First-principles data

When rutile tungsten(IV) oxide (P4_2/mnm) (+0.5% biaxial strain in the (100) plane) is calculated with DFT-PBEsol, the density of states within about 0.2 eV of the Fermi energy is 0.299 states/eV per atom, the total energy per atom referenced to zero strain is 0.567 meV/atom and the average in-plane stress (tensile positive) is 1.860 GPa.
When CmPt2 (Fd-3m) (+1% uniaxial strain along [111]) is calculated with DFT-r2SCAN, the net magnetic moment μ is 2.35 Bohr magnetons per atom.
We ran PET-OMat-S (machine-learned potential) on HfU2 (P6/mmm) and found that its enthalpy of formation is 0.12 eV/atom.
We ran MACE-MPA-0 (machine-learned potential) on GaIn4CuO8 (F-43m) and found that its enthalpy of formation is -1.52 eV/atom.
When Nb3B2 (P4/mbm) (+2.4% biaxial strain in the (001) plane) is calculated with DFT-PBEsol, the cell volume per atom is 12.8 Å^3/atom.
When HfNbF6 (Fm-3m) (-1% biaxial strain in the (111) plane) is calculated with DFT-PBEsol, the density of states within about 0.2 eV of the Fermi energy is 1.222 states/eV per atom, the total energy per atom referenced to zero strain is -0.046 meV/atom and the average in-plane stress (tensile positive) is 0.006 GPa.
When Ac2SeTeH2 (P-3m1) (on the lattice of Ac2SeTeF2) is calculated with SevenNet-l3i5 (machine-learned potential), the B_0 is 39 GPa.
When AlZr3N (Cmcm) (+3% uniaxial strain along [001]) is calculated with DFT-r2SCAN, the distance from zirconium to the furthest atom in its first coordination sphere is 2.364 Å and the average transverse strain is -0.755 %.
When aluminium diboride (AlB2) (P6/mmm) (+1% uniaxial strain along [1-100]) is calculated with MS1, the density of states within about 0.2 eV of the Fermi energy is 0.128 states/eV per atom, the total energy per atom referenced to zero strain is 1.419 meV/atom and the uniaxial stress (tension positive) is 4.890 GPa.
When Mn2PdFeN (P4/mmm) is calculated with DFT (LDA), the net magnetic moment μ is 1.35 Bohr magnetons per atom.
We ran EAM (force field) on Co6MoTa (I4mm) and found that its C44 is 105.2 GPa, its Poisson's ratio from the Hill-averaged bulk and shear moduli is 0.367, its isotropic aggregate V_P is 4.927 km s⁻¹, its transverse wave speed c_T in a polycrystalline solid is 2.258 km s⁻¹ and its Debye temperature from elastic constants is 327.9 K.
We ran vdW-DF-cx on CuCo6Ta (P4/mmm) and found that its net magnetic moment μ is 0.90 Bohr magnetons per atom.
We ran HSE06+D3(BJ) on Ti3S4Te2 (C2/m) and found that its cell volume per atom is 21.0 Å^3/atom.
We ran PET-OMat-S (machine-learned potential) on Al6TiNi3Pt2 (Amm2) and found that its cell volume per atom is 13.7 Å^3/atom.
We ran HSE06+D3 on scandium oxide fluoride (ScOF) (Pmmn) and found that its cell volume per atom is 12.0 Å^3/atom. In experiments on ScOF (P21/c), the volume is 11.46 Å³/atom (diffraction).
When Ga2Fe5Si (I4/mmm) (+1.5% biaxial strain in the (001) plane) is calculated with PBEsol+DMFT, the calculated bandgap is 0.00 eV.
We ran DFT-PBEsol on Rb2NaFeBr6 (Fm-3m) (remark: not the ground state; doubtful) and found that its electron effective mass is 2.09 m_e.
When Ti3CoPt2Si3 (P3m1) (+2% biaxial strain in the (0001) plane, other dimensions held) is calculated with DFT-r2SCAN (remark: doubtful), the total energy per atom referenced to zero strain is 12.67 meV/atom.
We ran DFT-PBEsol on CdPb2SSe2 (I4mm) (+0.8% biaxial strain in the (001) plane) and found that its cell volume per atom is 25.8 Å^3/atom.
When In2NiIr2CrTi2 (P-4m2) is calculated with DFT-r2SCAN (remark: doubtful), the cell volume per atom is 15.5 Å^3/atom.
When In2ScSe4 (Imma) is calculated with DFT-r2SCAN, the cell volume per atom is 27.0 Å^3/atom.
We ran DFT-PBEsol on SnCo4Fe8Ge3 (P-43m) (remark: without LO-TO splitting) and found that its highest-frequency Γ mode without LO–TO splitting is 310 cm^-1.
When Ta2VWN4 (P3m1) (-2.4% biaxial strain in the (0001) plane) is calculated with PBEsol+DMFT, the maximum PM-phase persistent d-shell moment is 0.017 μ_B, the largest instantaneous d-shell magnetic moment is 1.676 μ_B and the ratio of the quasiparticle effective mass to the band mass is 1.048.
We ran DFT-PBEsol on Co3RhC (Pm-3m) and found that its net magnetic moment μ is 0.89 Bohr magnetons per atom.
When Be3Cd3SSe5 (Cm) is calculated with DFT-r2SCAN, the hole effective mass (harmonic mean over directions) is 0.482 m_e.
When MgLa2CoO6 (R-3) is calculated with SOGGA11, the cell volume per atom is 11.4 Å^3/atom.
We ran optB88-vdW on Au2Ag3Pd5Mg2 (Cm) (at 7.5 GPa) and found that its density of states within about 0.4 eV of the Fermi energy is 0.346 states/eV per atom.
We ran SevenNet-l3i5 (machine-learned potential) on Mo3Fe2 (P4/mmm) and found that its enthalpy of formation is 0.06 eV/atom.
We ran r2SCAN+rVV10 on Mo2O2ICl7 (P1) (-0.75% biaxial strain in the (100) plane) and found that its electron effective mass is 1.38 m_e.
When MnNb5 (Cmmm) is calculated with DFT-PBEsol, the density of states within about 0.2 eV of the Fermi energy is 0.949 states/eV per atom.
We ran DFT-PBEsol on Ir3Ta (R-3m) and found that its B_0 is 356 GPa.
When Bi2ScS4 (R-3m) is calculated with r2SCAN+rVV10, the density ρ is 5.947 g cm⁻³, the nearest-neighbor distance averaged over all atoms is 2.658 Å, the lattice constant a is 3.750 Å, the unit-cell parameter c is 40.66 Å and the mean S-site bond distance (CN = 3) is 2.649 Å.